Task: estimate the DFT-HSE06 result for tetragonal BaO2.
Answer: wavenumber of the most intense infrared band (HSE06) 156 cm-1, HSE06 integrated intensity of the strongest infrared band 631 km/mol per formula unit, ΣI_IR/V (all modes, HSE06) 18.35 km/mol per Å³, strongest IR line intensity normalized to the sum of all IR intensities, calculated with HSE06 69 % and highest zone-centre vibrational wavenumber from HSE06, excluding the LO shift 960 cm-1
Experimentally, it has a highest zone-centre phonon of 843 cm⁻¹ (powder, Raman).

Q: What does DFT-r2SCAN give for Sr2MnMoO6 (I4/mmm)?
A: The average volume per atom is 12.2 Å3/atom.
In the lab, Sr2MnMoO6 (P21/c) shows a volume of 12.81 Å³/atom (diffraction).

Q: What does DFT-r2SCAN give for the (21-31) surface of Y3RuO6 (R-3) (remark: may be polar)?
A: The surface energy σ is 1.29 J/m².

Q: What does DFT-r2SCAN give for Cu7Li2Zn3 (No. 69)?
A: The λ⟨ω²⟩ (r2SCAN) is 117 meV² and the logarithmic moment ω_log of the Eliashberg spectral function at the r2SCAN level is 16.7 meV.